[PBE] CoPtNi2 (space group Pmmm): volume = 12.2 Å³ per atom
[PET-OMat-S (machine-learned potential)] ordered CdS0.25Se0.75 (space group P3m1): volume = 28.9 Å³ per atom
[GFN1-xTB (tight binding)] ordered Ga0.5Al0.5P (space group P-4m2), (001)-plane biaxial strain: +1%, cell clamped out of plane: energy relative to the unstrained cell = 2.129 meV/atom, mean in-plane stress, positive in tension = 1.506 GPa
[PBE] D023 HfAl3, biaxially strained by +1.5% in the (100) plane: volume = 17.6 Å³ per atom
[PET-OMAD-S+D3(BJ) (machine-learned potential)] BeSbSe3 (space group R-3) (remark: without LO-TO splitting): highest zone-center phonon frequency = 287 cm⁻¹
[PBE+D3(BJ)] ordered MoSe1.75S0.25 (space group Cm): mean distance from the Mo site to its 6 nearest neighbours = 2.512 Å
[PBE] K2As2SnS6 (space group P-3), using the Tl2As2SnS6 cell parameters: lowest optical phonon at the zone centre (negative if imaginary) = 54.18 cm⁻¹, mean electronic relative permittivity = 6.096, long-wavelength refractive index (mean over directions) = 2.469
[PBEsol] AgZn2GaO4 (space group P2/m), under uniaxial strain of +2.4% in the [001] direction: hole mass (harmonic mean over directions) = 0.604 m_e, energy relative to the unstrained cell = 1.932 meV/atom, uniaxial stress, positive in tension = 2.474 GPa
[r2SCAN] ordered Sr0.5Ca0.5S (space group P4/mmm) (remark: doubtful): mean electron effective mass = 0.43 electron masses
[PBEsol] In3AsSb2 (space group Imm2), biaxially strained by +2.25% in the (001) plane (remark: without LO-TO splitting): highest zone-center phonon frequency = 202 cm⁻¹
[PBE] ordered CdS0.6Se0.2Te0.2 (space group Imm2), under 2 GPa: lattice constant a = 4.288 Å, lattice constant b = 4.288 Å, lattice constant c = 30.02 Å, density = 5.203 g/cm³, mean distance to the nearest neighbour = 2.589 Å, shortest distance from S to its first shell of neighbours = 2.554 Å
[SevenNet-0 (machine-learned potential)] Pb2HfSnO6 (space group P4/m): volume = 14.1 Å³ per atom
[PBE0@PBE] GaSe, sheet, +1.5% biaxial strain in its plane: calculated smallest direct gap = 3.211 eV
[PBEsol] Zn3Al2S6 (space group R3): calculated band gap = 2.59 eV
[LDA] Ag2BiSn (space group P-6m2): volume = 22.0 Å³ per atom
[LDA] KGaCl2Br2 (space group C2/m) (remark: doubtful: it includes the strain energy of another functional's geometry): formation energy = -1.44 eV per atom
[vdW-DF2] TiW2Si2C5 (space group R3m): calculated band gap = 0.00 eV
[PBEsol] EuNb2O6 (space group P4/mmm): lattice constant a = 3.918 Å, lattice constant c = 7.924 Å, density = 5.922 g/cm³, mean distance to the nearest neighbour = 2.038 Å, shortest distance from Nb to its first shell of neighbours = 1.910 Å, longest distance from Nb to its first shell of neighbours = 2.052 Å
[PBEsol] CaInAs (space group P63/mmc): volume = 24.7 Å³ per atom
[PBEsol] SrPt5 (space group P6/mmm): volume = 18.3 Å³ per atom [measured: volume 18.35 Å³/atom (diffraction)]
[SevenNet-l3i5+D3(BJ) (machine-learned potential)] LaScO3 (space group P3m1), under 8 GPa: volume = 13.0 Å³ per atom [measured: LaScO3 (Pnma) at ambient pressure: volume 13.31 Å³/atom (diffraction)]
[PBE+U] RbVF6 (space group P42/mcm): largest spin moment on one atom = 0.000 μB
[PET-MAD-S 1.6 (machine-learned potential)] YScGa2N4 (space group R-3m): elastic constant C44 = 102.8 GPa
[r2SCAN] Hf5C5O2 (space group C2/m) (remark: doubtful: it includes the strain energy of another functional's geometry): formation energy = -1.45 eV per atom
[LAK] VWO5 (space group Pmn21), -2.4% biaxial strain in the (001) plane: calculated band gap = 0.00 eV
[WC] CoAg (space group Cmmm): calculated band gap = 0.00 eV
[LDA] PdCu3InBi (space group P-6m2), at 8 GPa (remark: doubtful): density of states within about 0.2 eV of the Fermi level = 0.312 states/eV per atom
[vdW-DF] HfNbC2 (space group P4/mmm): volume = 12.2 Å³ per atom
[PBEsol] HfTi2TaSi4 (space group Pmmm), under 4 GPa: calculated band gap = 0.00 eV
[PBE+D3(BJ)] In5AlP4As2 (space group Cm): calculated smallest direct gap = 0.516 eV
[PET-OMAD-S (machine-learned potential)] Ca3Zn4P4 (space group Immm): volume = 18.2 Å³ per atom
[GFN1-xTB (tight binding)] BN (space group P63/mmc), biaxially strained by +1% in the (0001) plane: volume = 9.3 Å³ per atom [measured: unstrained BN (P63/mmc): volume 9.04 Å³/atom (diffraction)]